* MoNiSr2O6 [I4/m]: PBE (remark: not the ground state) magnetic moment 0.2 μ_B/atom
* ilmenite (FeTiO3), +2.4% biaxial strain in the (0001) plane: r2SCAN magnetic moment 0.8 μ_B/atom
* PdCo4 [Cmcm], +3% uniaxial strain along [100]: PBE magnetic moment 1.5 μ_B/atom
* Ir3Co [Cmmm]: TPSS magnetic moment 0.0 μ_B/atom
* rhombohedral MnLaO3: PBE magnetic moment 0.8 μ_B/atom
* VPt3Te8 [P2/m]: PBE magnetic moment 0.2 μ_B/atom
* stannite SnFeCu2S4: PBE magnetic moment 0.5 μ_B/atom
* FeSr2SO6 [Fm-3m]: PBEsol magnetic moment 0.4 μ_B/atom
* SrRuO3 [I4/mcm], +2.4% biaxial strain in the (001) plane: PBEsol magnetic moment 0.3 μ_B/atom; vs experiment: SrRuO3 (Pnma): net moment = 0.324 μB/atom (roughly, extrapolated to 0 K, by SQUID magnetometry, on a single crystal)
* Ni2Ir4Fe3Si3 [P-3m1]: r2SCAN magnetic moment 1.0 μ_B/atom
* Fe2BiLaO6 [R32], at 7.5 GPa: PBEsol (remark: doubtful) magnetic moment 0.5 μ_B/atom
* CoCuMn2Ge2 [P-6m2]: PBE magnetic moment 1.0 μ_B/atom
* Cu3Ir3V2 [P-4m2]: MS2 magnetic moment 0.3 μ_B/atom
* Mn2KCs2O4 [Cmcm]: r2SCAN magnetic moment 0.8 μ_B/atom
* EuCd2As2 [P-3m1]: PBEsol magnetic moment 1.4 μ_B/atom; vs experiment: saturation moment per atom = 1.42 μB (trigonal layered, in a saturating field, 2 K, SQUID magnetisation)
* TiPbN2 [P-6m2]: HSE06 magnetic moment 0.4 μ_B/atom
* GaRuBi2O6 [P4/mmm], at 8 GPa: PBE magnetic moment 0.1 μ_B/atom
* CrAgS2 [R3m]: HSEsol magnetic moment 0.8 μ_B/atom
* L12 PtNi3 [Pm-3m]: LDA magnetic moment 0.6 μ_B/atom; vs experiment: saturation moment per atom = 0.38 μB (Cu3Au type (L1_2), ordered, annealed, ordered; extrapolated to 0 K)
* Ru2Mn3ReSi3 [Amm2]: PBE magnetic moment 1.2 μ_B/atom
* SnRuPb2O6 [C2/m]: PBE magnetic moment 0.2 μ_B/atom
* VTa2MoO8 [Cm], -0.5% biaxial strain in the (001) plane: PBE magnetic moment 0.2 μ_B/atom
* Ni2TiO4 [Fd-3m]: PBEsol magnetic moment 0.6 μ_B/atom
* CoNi3Cu8 [Pm-3m]: PBEsol magnetic moment 0.1 μ_B/atom
* TiV2RuO6 [R3]: HSE06 magnetic moment 0.4 μ_B/atom
* Pr3BePSe4 [P-43m], at 2 GPa: r²SCAN+D4 magnetic moment 0.7 μ_B/atom
* alpha-CoSO4, at 3 GPa: HSE06 magnetic moment 0.5 μ_B/atom
* Nb2VZrHfN5 [Imm2]: r2SCAN magnetic moment 0.0 μ_B/atom
* Ni3MnCs4F12 [R-3m]: PBEsol magnetic moment 0.6 μ_B/atom
* Ni3HgCs4F12 [Cmmm]: PBE+U magnetic moment 0.1 μ_B/atom
* B2 MnNi [Pm-3m]: WC magnetic moment 2.1 μ_B/atom
* AlFeBi2O6 [R3], +1% biaxial strain in the (0001) plane: PBEsol0 (remark: not the ground state) magnetic moment 0.5 μ_B/atom